Task: estimate the a photodiode's simulation (drift-diffusion, with HSE06's gap and AMSET on r²SCAN's bands) result for kesterite-type Cu₂ZnSiTe₄ (wavelength: 630, thickness: 500, diameter: 5, bias: 0, gap: HSE06, bands: semilocal).
Answer: photodiode bandwidth 44.34 GHz, quantum efficiency at 630 nm 100 %, bandwidth-efficiency product 44.33 GHz and saturation current density 3659.5 A/cm²

Q: What does r2SCAN give for a CuGaSiSe₄(100) slab (#82)?
A: The ionization potential is 5.61 eV.

Task: estimate the r²SCAN+rVV10 result for Ca₂Sc₂Sn₂O (#139).
Answer: volume 22.8 Å³ per atom

Q: What does r²SCAN+rVV10 give for Ag6(TeO6)(O2) (R-3)?
A: The net moment is 0.00 μB per atom.

Task: estimate the r2SCAN result for RuSi2 (Cmce).
Answer: energy of formation -0.56 eV per atom
Experimentally, RuSi2 (phase not stated) has a formation enthalpy of -16 kcal/mol, or -0.231 eV/atom (298 K).

Q: What does PBEsol give for the (10-12) surface of Zr2SnN (P63/mmc)?
A: The work function is 3.58 eV.

Q: What does r2SCAN give for the (0001) surface of TaCr2 (P63/mmc) (no spin)?
A: The surface energy is 3.68 J/m².

Task: estimate the Boltzmann equation in r²SCAN+rVV10, with Pb's mass set to 118.7 result for In₂PbTe (#122) (temperature: 300, mass of: Pb, mass: 118.7).
Answer: mean width of the phonons, as a share of their frequency, at 300 K by the Boltzmann equation in r2SCAN, with one element's mass changed 3.84 %, share of the lattice thermal conductivity that is tunnelling between modes at 300 K by the Boltzmann equation in r2SCAN, with one element's mass changed 7.17 %, share of the heat-carrying phonons' scattering that is by four-phonon collisions at 300 K by the Boltzmann equation in r2SCAN, with one element's mass changed 34.9 % and free path beyond which half of the heat is carried at 300 K by the Boltzmann equation in r2SCAN, with one element's mass changed 31.6 nm

Q: What does r2SCAN give for Ti₅Ga₃O (#193)?
A: The energy of formation is -1.07 eV per atom.

Task: estimate the HSE06 result for ordered ZnSe₀.₈S₀.₂ (#160).
Answer: calculated least direct gap 2.50 eV
Experiment gives ZnSe0.8S0.2 (P63mc) a band gap of 2.84 eV (nanostructure, UV-vis absorption edge).

Q: What does r2SCAN give for AuGeTe (#31)?
A: The spin polarisation of the current, negative for the minority spin is 0.00 %, the lowest plasma frequency of any direction is 1.01 eV, the highest plasma frequency of any direction is 4.86 eV, the resistivity times mean free path is 27.0 10⁻¹⁶ Ω m², the resistivity times mean free path, along the best axis is 16.2 10⁻¹⁶ Ω m² and the resistivity times mean free path, along the worst axis is 182.6 10⁻¹⁶ Ω m².

Task: estimate the r2SCAN result for a KMg₂Al₃Si₂O₁₀F₂(001) slab (#5).
Answer: surface energy 0.32 J/m²

Task: estimate the HSE06 result for K₂MoO₄ (#12).
Answer: calculated band gap 5.88 eV

Task: estimate the HSE06, on the structure from r²SCAN+U+rVV10 result for α-Gd₂Mo₃O₁₂.
Answer: electronic permittivity 3.95

Task: estimate the r2SCAN result for YAl (#63).
Answer: volume 25.6 Å³ per atom

Q: What does r2SCAN give for Th₃C₂Br (#194)?
A: The net moment is 0.00 μB per atom.

Q: What does a model fitted to full electron-phonon transport (PBEsol, on bands fitted to HSE06's, with spin-orbit coupling) give for geikielite (MgTiO₃)?
A: The best power factor with holes, as a mean over directions, by a model fitted to full matrix elements is 10 μW/(cm K²).

Q: What does phonons at Γ and the response to a field (r²SCAN) give for RbAs (#19)?
A: The static permittivity, as AMSET was given it is 10.3 and the polar phonon's effective energy is 11 meV.

Q: What does MPB, on r²SCAN with the gap of PBE0 give for LiLa₂TaO₆ (#14) (gap: own)?
A: The shortest wavelength at which a waveguide's dispersion is anomalous is 530 nm.

Task: estimate the HSE06 result for CuPt-ordered InGaP2 (R3m).
Answer: lattice thermal conductivity in its best direction at 300 K by the Boltzmann equation in HSE06 50.86 W/(m K)

Task: estimate the r²SCAN+rVV10 result for Ca4MgSn3 (I4/mcm).
Answer: lowest plasma frequency of any direction 0.77 eV, highest plasma frequency of any direction 2.21 eV, plasma frequency along a 2.21 eV, plasma frequency along b 2.21 eV, plasma frequency along c 0.77 eV and root-mean-square Fermi velocity 4.68 10⁵ m/s

Q: What does HSE06 give for K₂PdS₂ (#71)?
A: The calculated least direct gap is 2.82 eV.

Task: estimate the r2SCAN result for an AgCd₇(111) slab (#225).
Answer: surface energy 0.39 J/m²

Task: estimate the r2SCAN result for a cubic double perovskite Pb₂MgWO₆(100) slab.
Answer: surface energy 0.86 J/m²

Q: What does optB86b-vdW give for ZrSb₂H (#160)?
A: The volume is 20.9 Å³ per atom.

Q: What does r²SCAN, from the optical spectrum give for Y₃Cu₄Si₄ (#71) (wavelength: 1550, thickness: 10)?
A: The plasma energy of the free electrons is 3.14 eV.

Task: estimate the r2SCAN result for La₅Pd₂Al₃ (#63).
Answer: density 6.04 g/cm³, energy above competing phases 28 meV/atom, cohesive energy 4.45 eV/atom and states at Fermi level 0.75 per eV per atom

Q: What does r2SCAN give for stillwellite-type LaGeBO₅ (#144)?
A: The largest coupling of a longitudinal thickness vibration is 0.3 %, the largest longitudinal piezoelectric strain coefficient is 2.2 pC/N, the largest longitudinal piezoelectric stress coefficient is 0.27 C/m², the largest transverse coefficient e31,f of a clamped film is 0.41 C/m², the largest longitudinal piezoelectric voltage coefficient is 21.6 mV m/N and the largest harvesting figure e31,f²/ε is 1.7 GPa.

Q: What does HSE06 with independent particles give for CuPt-ordered Ga₀.₅Al₀.₅As (#160)?
A: The electronic permittivity by independent particles on HSE06's bands is 8.82 and the absorption coefficient at 248 nm on HSE06's bands is 157.62 per μm.

Q: What does Boltzmann equation in r²SCAN+rVV10 give for 2H-PbI₂ (#164) (temperature: 300)?
A: The mean lattice thermal conductivity in r2SCAN with dispersion forces at 300 K is 0.83 W/(m K), the lattice thermal conductivity in its worst direction at 300 K by the Boltzmann equation in r2SCAN is 0.49 W/(m K), the ratio of the best direction's lattice thermal conductivity to the worst's at 300 K by the Boltzmann equation in r2SCAN is 2.03, the mean width of the phonons, as a share of their frequency, at 300 K by the Boltzmann equation in r2SCAN is 4.69 % and the share of the lattice thermal conductivity that is tunnelling between modes at 300 K by the Boltzmann equation in r2SCAN is 5.69 %.

Task: estimate the HSE06 result for KZn(CO₃)F (#188).
Answer: calculated least direct gap 6.33 eV

Q: What does r²SCAN+U give for NaMnSi₂O₆ (#15)?
A: The bulk modulus is 129 GPa.